DFT results

Calculations on C₈H₁₂S₄ in P1̄, triclinic with rVV10 (remark: doubtful) yield a mean electron mass of 2.48 electron masses.
With r2SCAN meta-GGA, we obtain for A15 V₃Ir (+4.5% shear strain between [110] and [001]) (remark: doubtful) a density of states within about 0.2 eV of the Fermi level of 0.616 states/eV per atom.
Experiment gives SiC (P3m1) a volume of 10.35 Å³/atom (diffraction). Calculations on 14H-SiC in P3m1 with r²SCAN+D3(BJ) yield a volume of 10 Å³ per atom.
With GLLB-SC, we obtain for HfO2 in Pbcn (+1.5% uniaxial strain along [001], other dimensions held) a mean electron mass of 1.07 electron masses.
Calculations on Ca₂CoPtN in P4/mmm, tetragonal with HSEsol yield an elastic constant C33 of 379.0 GPa, an elastic constant C44 of 34.14 GPa, a Poisson's ratio (Hill average) of 0.284, a longitudinal speed of sound in a polycrystal of 4.953 km/s, a transverse speed of sound in a polycrystal of 2.721 km/s and an elastic Debye temperature of 352.5 K.
Calculations on RhFe₃ in Pmmn, orthorhombic with DFT-LDA yield a calculated band gap of 0.0 eV.
With HSE06 hybrid DFT, we obtain for FeNiAl₂ in P4/mmm, tetragonal (remark: doubtful: differences from other cells or methods may come from unequal k-meshes, smearings or other settings; without LO-TO splitting) a top optical phonon of 428 cm⁻¹.
Calculations on NiSiS in Pca2₁, orthorhombic with HSE06 hybrid DFT yield a calculated band gap of 0.8 eV.
Calculations on AtIBr₂ in Cmc2₁, orthorhombic with HISS+SOC yield a calculated smallest direct gap of 1.727 eV.
With DFT (PBEsol), we obtain for Pt₃CuGe₆ in R3̄m, rhombohedral a volume of 17 Å³ per atom.
With DFT (PBEsol), we obtain for PtCo3Al4 in P4/mmm (remark: without LO-TO splitting) a top optical phonon of 406 cm⁻¹.
Calculations on Pt5CdSi in P4/mmm with DFT (PBEsol) yield a bulk modulus of 223 GPa.